Simulation summary

| crystal | symmetry | theory | volume [Å³ per atom] | experimental value |
|---|---|---|---|---|
| L10 FeNi | - | r2SCAN meta-GGA | 11 | volume = 11.49 Å³/atom (diffraction) |
| LuZnF5 | C2/c, #15 | PBE0 | 19 | - |
| PdPtBe2 | P4/mmm | r2SCAN meta-GGA | 11 | - |
| Ir4GeSi3 | Pm, #6 | r2SCAN meta-GGA | 15 | - |
| (SF3)(BF4) | P23, #195 | HSE06+D3 | 16 | (SF3)(BF4) (Pnma): volume = 13.77 Å³/atom (diffraction) |
| HfTaN3 | Pnma, #62 | HSE06+D3 | 10 | - |
| Na3AgAu2Se3 | C2/m, #12 | r²SCANh | 27 | - |
| Ti(NH3)2(CH4)F4·H2O | P1, #1 | r²SCAN+rVV10 | 9 | - |